DFT results

In experiments on unstrained Ag (P63/mmc), the volume is 17.81 Å³/atom (diffraction). Calculations on hcp Ag (P63/mmc) (biaxial ε_∥ = -0.5%, (0001) plane) with DFT (r2SCAN) yield an average volume per atom of 17.2 Å³/atom.

Calculations on Ta2MoN3 (P-6m2) with PET-MAD-S 1.6 (machine-learned potential) yield an average volume per atom of 10.5 Å³/atom.

With DFT-LDA, we obtain for TaSb2 (C2/m) an average volume per atom of 21.7 Å³/atom.

With SCAN, we obtain for B2 ScCd (Pm-3m) an average volume per atom of 21.4 Å³/atom.